DFT-r2SCAN gives the (100) surface of ZrAu2Al2 [P4/nmm] (8.1 Å film) a mean density of states in a window of roughly ±0.2 eV centred on E_F of 0.547 states/eV per atom.
HISS gives the (110) surface plane of intermetallic La8Ag2Al [C2/m] (9.8 Å thick film) (remark: doubtful: it includes the strain energy of another functional's geometry) a γ_surf of 0.90 J m-2.
r²SCAN+rVV10 gives the (100) surface plane of rubidium nickel antimonide Rb2NiSb2 [Cmcm] (14.7 Å thick film) a calculated E_g (direct) of 0.186 eV.
DFT-HSE06 gives TlSr2SbO6 [R-3] a calculated largest eigenvalue gap in the neighborhood of the Fermi level of 2.365 eV and a calculated HOMO-LUMO energy gap ΔE_HL of 2.365 eV.
DFT-HSE06 predicts that Ir substituting for Sr in SrSnO3 [Imma] (1 in 8) (remark: doubtful: the result may have an error that comes from the set-up or the analysis) has a highest spin moment of any atom of 2.245 μB.
DFT-PBEsol predicts that wurtzite InN has a calculated bandgap of 0.00 eV. Experiment gives it a band gap of 0.7 eV (photoluminescence).
DFT (LDA) predicts that the (11-20) surface of K2MgCoH6 [P-3m1] (11.5 Å film) has a mean density of states in a window of roughly ±0.2 eV centred on E_F of 0.309 states/eV per atom.
RS-DDH+SOC gives In4Al4P5Sb3 [Pm] a calculated largest eigenvalue gap in the neighborhood of the Fermi level of 0.727 eV and a calculated HOMO-LUMO energy gap ΔE_HL of 0.727 eV.
BEEF-vdW gives Zr6GeSb2 [P-62m] a mean density of states in a window of roughly ±0.2 eV centred on E_F of 0.446 states/eV per atom.
DFT-r2SCAN gives the (110) surface plane of intermetallic Sr2In3Bi2 [C2/m] (4.7 Å thick film) a workfunction of 3.16 eV.
optB88-vdW gives the hafnium zirconium tin selenide Hf2ZrSnSe8 [P2/m] a mean density of states in a window of roughly ±0.4 eV centred on E_F of 0.223 states/eV per atom.
DFT-HSE06 predicts that chromium replacing silicon (Cr_Si) in wadsleyite (Mg2SiO4) [Imma] (1 of 4 replaced) has an energy of substitution of 3.52 eV.
r²SCAN+SOC predicts that phosphorus replacing tellurium (P_Te) in Sc2SbTe [P4/mmm] (1 of 8 replaced) has a mean density of states in a window of roughly ±0.4 eV centred on E_F of 0.445 states/eV per atom.
DFT-r2SCAN predicts that the niobium vanadium molybdenum silicide NbVMoSi [Ama2] has a heat of formation of -0.45 eV/atom.
DFT-r2SCAN predicts that the (100) surface plane of intermetallic HfZrAg [I4mm] (8.0 Å thick film) has a workfunction of 3.36 eV.
vdW-DF3-opt1 predicts that the (100) surface plane of SrSiAs2O8 [C2/m] (11.8 Å thick film) (remark: doubtful: it includes the strain energy of another functional's geometry) has a γ_surf of 1.86 J m-2.
SCAN+rVV10 predicts that intermetallic V2Fe3Pt3 [C222] (remark: doubtful: it includes the strain energy of another functional's geometry) has a heat of formation of -0.57 eV/atom.
r²SCAN+D3(BJ) gives Br substituting for Cl (2-fold site) in ICl [Cm] (1 in 16) an energy of substitution of 0.06 eV.
RS-DDH gives the cesium lutetium silver chloride Cs2LuAgCl6 [Fm-3m] a calculated largest eigenvalue gap in the neighborhood of the Fermi level of 6.744 eV and a calculated HOMO-LUMO energy gap ΔE_HL of 6.744 eV.
DFT-PBEsol predicts that ordered Mg0.25Hg0.25Zn0.5Te [P3m1] (remark: without LO-TO splitting) has a highest Γ-point phonon frequency of 272 cm⁻¹.
optPBE-vdW gives the titanium niobium sulfide Ti3NbS8 [P-3m1] a mean density of states in a window of roughly ±0.4 eV centred on E_F of 0.415 states/eV per atom and a ΔE_mix vs. P-3m1 TiS2 and P-3m1 NbS2 of 1.252 meV per atom.
DFT-PBEsol predicts that intermetallic Fe2Pt2PdNi2 [C2/m] has a mean density of states in a window of roughly ±0.2 eV centred on E_F of 0.903 states/eV per atom, an electron spin polarization in an energy window around E_F of -50.63 % and a highest spin moment of any atom of 2.850 μB.
DFT (LDA) gives the (110) surface plane of intermetallic Ir4RhAl5 [P4/mmm] (4.2 Å thick film) (remark: doubtful: it includes the strain energy of another functional's geometry) a γ_surf of 2.72 J m-2.
DFT-r2SCAN predicts that a neutral calcium-on-platinum antisite (Ca_Pt) (4-fold site) in intermetallic Ca2Pt3CuGa4 [P-4m2] (calculated in a cell of 30 atoms) has an average outward movement of the atoms coordinating the defect site of 0.256 angstrom and a maximum atomic displacement in the host lattice of 0.260 angstrom.
PBEsol+DMFT gives intermetallic YTiIr2Al [I-4m2] a highest long-lived on-site d-electron moment in the paramagnetic (PM) phase of 0.110 μB, a highest instantaneous on-site magnetic moment of the d electrons of 1.567 μB and a quasiparticle mass renormalization of 1.044.
DFT-HSE06 predicts that lithium replacing copper (Li_Cu) (5-fold site) in intermetallic Sr2Cu3InSn4 [P-4m2] (1 of 12 replaced) has an energy of substitution of -0.25 eV.
DFT-HSE06 predicts that intermetallic Au9CuAg2 [Cmmm] has a heat of formation of -0.02 eV/atom.
DFT-PBEsol predicts that Zn2CaRb2SeS3 [Cm] has a static k value of 10.0.
DFT-PBEsol predicts that intermetallic LaAu4 [I4/mmm] has a mean density of states in a window of roughly ±0.4 eV centred on E_F of 0.380 states/eV per atom, a G_VRH of 19.37 GPa, a Young's modulus (Voigt–Reuss–Hill average) of 55.04 GPa, an elastic stiffness coefficient c11 of 158.8 GPa, an elastic stiffness coefficient c12 of 112.7 GPa and an elastic stiffness coefficient c13 of 86.81 GPa.
DFT-r2SCAN predicts that arsenic replacing tellurium (As_Te) (site 5 of 5) in Hg2Cd4SeTe5 [P3m1] (1 of 15 replaced) has a unit-cell edge length a of 4.569 angstrom, a lattice parameter c of 22.38 angstrom, a doped-site bond distance d_avg, averaged over the 4 nearest neighbours of 2.576 angstrom and a volumetric strain based on volume per atom of -1.504 %.
SCAN+rVV10 gives ordered BaTe0.25Se0.75S [Cm] (remark: doubtful: it includes the strain energy of another functional's geometry) a ΔE_mix vs. Cmcm BaSeS and Cmcm BaTeS of 1.968 meV per atom.
HSE12 gives scheelite NbYO4 a calculated E_g (direct) of 6.235 eV. Measurements on NbYO4 (C2/c) find an optical gap of 4.4 eV (at an unstated temperature, from Tauc plots of transmittance, on a single crystal).